First-principles data

At the r2SCAN level, SrBe2WO6 (I41/a) shows a cell volume per atom of 12 Å³/atom.

According to r2SCAN, Zr2CrFeGe2 (P21/m) has a mass per unit volume of 7.20 g/cm3, an energy above the convex hull of competing phases of 18 meV/atom, a cohesive energy of the solid of 5.14 eV/atom and a DOS(EF) of 0.47 per eV per atom.

According to r²SCAN+D4, Bi2O2S (P-3m1) has a total magnetic moment per atom of 0.0 μB per atom.

According to r2SCAN, Li2Ni7 (P-31m) has a mass per unit volume of 7.38 g/cm3, a cohesive energy of the solid of 3.93 eV/atom and a DOS(EF) of 0.91 per eV per atom.

According to r²SCAN+rVV10, CsBi2CuS4 (C2/m) has a calculated minimum direct band gap of 1.22 eV.

At the r²SCAN+U+rVV10 level, NiHPO4·3H2O (P1) shows a cell volume per atom of 8 Å³/atom.

According to r²SCAN+rVV10, Cu2TcOCl4 (C2/m) has a cell volume per atom of 20 Å³/atom.

At the HSE06 level, CsPbBrCl2 perovskite (P4/mmm) shows a calculated minimum direct band gap of 2.29 eV. Experiment gives CsPbBrCl2 (alloy, Pnma) a band gap of 2.88 eV.

At the r²SCAN+U+rVV10 level, Co3V2O8 (Cmce) shows a calculated minimum direct band gap of 2.46 eV.

According to HSE06, CsTlHfF6 (P-3) has a calculated VBM–CBM gap of 7.0 eV.

At the a learned potential, on a structure that the potential relaxed and DFT didn't level, HfCo3B (P4/mbm) shows a MLIP-relaxed volume (no DFT relaxation) of 11.21 Å³/atom, a formation energy from a machine-learning potential on its own relaxed structure without DFT relaxation of -0.435 eV/atom and a ML-potential decomposition energy (negative if stable, structure relaxed by the potential and not by DFT) of 26 meV/atom.

According to HSE06 with spin-orbit coupling, kesterite-type Cu2ZnGeTe4 has an Eg,dir − Eg (HSE06+SOC) of 0.19 eV and a spin–orbit lowering of the HSE06 gap Eg of 0.22 eV.